Simulation summary

hcp Ru [P63/mmc] was studied in LDA (VWN), where its mean density of states in a window of roughly ±0.2 eV centred on EF equals 0.784 states/eV per atom and its Fermi velocity averaged over the Fermi surface equals 6.866 10⁵ m/s. RbTlS2 [P-6m2, #187] was studied in HSE06, where its cell volume per atom equals 33.1 A^3/atom. Ba4CaTe5 [R-3m, #166] (lattice fixed to that of Ba4SrTe5) was studied in r2SCAN+D3(BJ), where its calculated direct band gap equals 2.417 eV. H4GeNCl3 [R3, #146] (at a pressure of 0.5 GPa) was studied in PBEsol+D3(BJ) (remark: without LO-TO splitting), where its highest optical phonon frequency at Γ equals 3281 cm-1. WCu2Al [P4mm, #99] was studied in PBEsol, where its cell volume per atom equals 13.1 A^3/atom. NiCu7 [Fm-3m, #225] was studied in AM05, where its mean density of states in a window of roughly ±0.2 eV centred on EF equals 0.330 states/eV per atom. Within HSE06, FrNiH [Cmcm, #63] is found to have an E_form of 0.07 eV atom⁻¹. Al4P3Sb [Amm2, #38] (uniaxially strained by +2% along [100]) was studied in PET-OMat-S (machine-learned potential), where its energy difference ΔE with respect to the unstrained lattice equals 2.754 meV/atom and its σ (uniaxial, tension positive) equals 1.945 GPa. Within r2SCAN+D3(BJ)-ATM, AuAsO4 [C2/c] is found to have a static relative permittivity of 6.1. Within B3PW91, Al2B4N5P [R3, #146] is found to have a calculated band gap of 4.98 eV. Ba4P2FBr [P2/m] was studied in PBEsol (remark: doubtful), where its electron effective mass m* equals 0.45 m_e. LiPbAs [P4/nmm] was studied in PBEsol, where its second-order elastic constant C44 equals 18.52 GPa, its Poisson's ratio νH in the Hill approximation equals 0.280, its longitudinal wave speed cL in a polycrystal equals 3.284 km/s, its aggregate shear-wave velocity VS equals 1.816 km/s and its Debye temperature from elastic wave velocities equals 216.9 K. Ti2RhPtZn2 [P-6m2, #187] was studied in r2SCAN, where its lowest optical-branch frequency at the BZ center (negative for an imaginary mode) equals -35.60 cm-1. Within TPSS, Rb3AuBr2 [Immm, #71] (lattice fixed to that of Rb3AuI2) is found to have a calculated direct band gap of 3.619 eV. Ag2InScO4 [P-3m1, #164] was studied in mTASK, where its electron effective mass m* equals 0.41 m_e. Within HSE06, Ag3PO4 (silver(I) phosphate) [R3c, #161] is found to have a calculated direct band gap of 2.197 eV. Within PET-MAD-S 1.6 (machine-learned potential), Mo2P3 [P-6m2, #187] (under biaxial strain of +0.75% in the (0001) plane) is found to have a lowest optical-branch frequency at the BZ center (negative for an imaginary mode) of 145.9 cm-1. Experimentally, La2O3 (C-form, Ia-3) has an optical gap of 5.6 eV (film, onset of strong absorption, UV absorption edge). hexagonal lanthanum(III) oxide (uniaxially strained by -1% along [1-100]) was studied in HSE06, where its calculated direct band gap equals 5.405 eV. Within PET-OMat-S (machine-learned potential), WMoRu2 [P4/mmm, #123] is found to have an E_form of 0.06 eV atom⁻¹. In experiments on KNbO3 (P4mm), the volume is 12.98 Å³/atom (diffraction). Within HSE06, tetragonal perovskite potassium niobium oxide is found to have a cell volume per atom of 13.0 A^3/atom. BaSr3Mg2As4 [Cm, #8] was studied in r2SCAN, where its mh* (harmonic average over directions) equals 0.483 m_e, its highest Gamma-point phonon wavenumber of the calculated cell equals 275.1 cm-1 and its enthalpy of mixing ΔH_mix from the Cmc21 end members Ba2MgAs2 and Sr2MgAs2 equals 17.56 meV/atom. Sr2AgGa [P4/mmm, #123] was studied in MS2, where its E_form equals -0.23 eV atom⁻¹. Ba2Fe2OS2F2 [I4/mmm, #139] was studied in PBEsol, where its lowest optical-branch frequency at the BZ center (negative for an imaginary mode) equals 52.66 cm-1. Within LC-ωPBE, Li3LaBi2 [P-3m1, #164] (remark: without LO-TO splitting) is found to have a highest optical phonon frequency at Γ of 370 cm-1. Ga4P3As [P3m1, #156] (under biaxial strain of +0.5% in the (11-20) plane) was studied in SCAN+rVV10, where its cell volume per atom equals 20.9 A^3/atom. La2InGe [P4/mmm] was studied in HSE06, where its E_form equals -0.71 eV atom⁻¹. Ca2AgZn [P4/mmm, #123] was studied in PBEsol, where its ρ(300 K) equals 14.2 uOhm cm. Within LDA, CaZn4S5 [I-4m2, #119] is found to have a mh* (harmonic average over directions) of 0.772 m_e. Ba2VO4 [I4/mmm, #139] was studied in optB86b-vdW, where its mean density of states in a window of roughly ±0.2 eV centred on EF equals 0.403 states/eV per atom, its spin polarization around the Fermi energy equals 83.13 % and its largest on-site spin moment equals 0.718 Bohr magnetons. Within PET-OMat-S+D3(BJ) (machine-learned potential), ZrSn3SSe7 [P3m1, #156] is found to have an E_form of -0.64 eV atom⁻¹. Within LDA, rock-salt scandium mononitride [Fm-3m, #225] is found to have a mean density of states in a window of roughly ±0.2 eV centred on EF of 0.035 states/eV per atom. MgCd4Te5 [I-4, #82] was studied in r2SCAN+D4, where its cell volume per atom equals 34.5 A^3/atom.